Crystal	Space group	Case	Functional	Remark	Calculated band gap [eV]	expt.
MgHgSeTe	R3m, rhombohedral	(112̄0) surface plane, 6.7 Å thick	WC	-	1.44	-
GeSi₂N₄	P2₁/m, monoclinic	(0 1 0) surface plane, 7.4 Å thick	GLLB-SC	-	2.64	-
rhombohedral bismuth(III) iodide	R3̄, rhombohedral	freestanding sheet, thickness 1 layer	PBE0@PBE	doubtful: the k-points may have missed a band edge, or a crossing of bands	3.98	BiI3 (6-layer polytype, R-3): band gap = 2.8 eV (film, 1 layer, scanning tunnelling spectroscopy)
molybdenum sulfoselenide	P3̄m1, trigonal	freestanding sheet, 4L	HSE06@PBE	-	1.17	MoSeS (P3m1): band gap = 1.96 eV (film, 1 layer, 13 K, scanning tunnelling spectroscopy)
lithium metagallate	P4/mmm, tetragonal	(1 1 0) surface plane, 8.5 Å thick	PBE+D3(BJ)	-	0.71	bulk LiGaO2 (Pna21): band gap = 5.6 eV (powder, optical band gap)
In₃As₂Sb	Cm, monoclinic	-	r2SCAN+D3(BJ)	-	0.00	-
LaPt₅	P6/mmm, hexagonal	-	GGA-PBEsol	-	0.00	band gap = 0 eV (CaCu5 type, a metal, no gap)
Ga₃P₂As	I4̄m2, tetragonal	(1 0 0) surface plane, 3.9 Å thick	HSE06@PBE	-	2.49	-
LiCuBr₂	Pmn2₁, orthorhombic	(1 0 0) surface plane, 8.0 Å thick	GLLB-SC	-	4.71	-
Ti₃N₂	R3̄c, rhombohedral	-	r²SCAN	-	0.00	-
Tl2VCS	P-6m2	-	HSE	-	0.00	-
GeSiO4	Pc	(010) surface, 7.1 Å film	GGA-PBEsol	-	3.03	-
In₂NP	P3m1, trigonal	(112̄0) surface plane, 7.8 Å thick	PBE+D3	-	0.66	-
ZnIn2S4	P63mc	sheet, 2 layers	r2SCAN+D3(BJ)	-	0.00	ZnIn2S4 (P63mc): band gap = 2.98 eV (nanostructure, 4 layers, micro-absorption edge)
NaSnN	P6₃mc, hexagonal	(112̄0) surface plane, 10.0 Å thick	vdW-DF-C09	-	0.77	-
Ge₂Si₃	C2/m, monoclinic	(1 0 0) surface plane, d_slab = 9.8 Å, hydrogen termination	HSE	-	1.65	-
monoclinic HfO2	P21/c	(001) surface, 5.3 Å film	DFT-LDA	-	3.98	bulk HfO2 (monoclinic, P21/c): band gap = 5.8 eV
cristobalite-type AlPO4	I-4	(100) surface, 10.2 Å film	PBE0@PBE	-	6.42	bulk AlPO4 (phase not stated): optical gap = 8.1 eV
manganous oxide	-	thin film exposing the (001) face, thickness ~11 Å, Cu replacing the outermost Mn atoms	GGA-PBEsol	-	0.00	-
scotlandite (lead sulphite)	-	-	GGA-PBEsol	-	3.22	-
Cd₃HgZn₄Se₈	R3m, rhombohedral	-	HSE	-	1.32	-
wurtzite ZnTe	P63mc	(10-10) surface, 3.7 Å film	PBE0@PBE	-	3.79	ZnTe (P63mc): band gap = 2.3 eV (nanostructure, micro-photoluminescence of single nanowires at room temperature)
HfZrSe3Te	Pm	-	GGA-PBE	-	0.00	-
WMo₂	P3̄m1, trigonal	(101̄0) surface plane, 7.6 Å thick	r²SCAN	-	0.00	-
RbMoRuAs2	I-4m2	(100) surface, 7.8 Å film	GGA-PBE	-	0.00	-
ScPdSb	-	thin film exposing the (110) face, thickness ≈ 9 Å, indices referred to the ordered cell	GGA-PBEsol	doubtful: the gap is so narrow that the bands may be crossed or inverted	0.07	-
InGaO₃	R3̄, rhombohedral	(101̄1) surface plane, 8.6 Å thick	r²SCAN	-	1.74	bulk InGaO3 (β-Ga2O3 type, C2/m): band gap = 3.3 eV (approximate)
titanium(IV) oxide-II	Pbcn, orthorhombic	(1 0 0) surface plane, 4.6 Å thick	GGA-PBE	-	3.06	TiO2 (Pbcn): band gap = 3.18 eV (powder, nanostructure, valence-loss EELS and UV-VIS diffuse reflectance)
α-molybdic anhydride	Pnma, orthorhombic	-	rev-vdW-DF2	-	1.75	band gap = 3.0 eV (orthorhombic layered)
chalcopyrite silver gallium disulfide	-	(1 1 0) surface plane, 10.2 Å thick	HSE06+D3(BJ)-ATM	-	2.65	bulk AgGaS2 (I-42d): band gap = 2.73 eV
TaAl	P4/mmm, tetragonal	(1 1 0) surface plane, 7.9 Å thick	GGA-PBEsol	-	0.00	bulk TaAl (phase not stated): band gap = 0 eV (metallic, no gap)
HgBa₂CoO₄	P4/mmm, tetragonal	-	GGA-PBEsol	-	0.00	-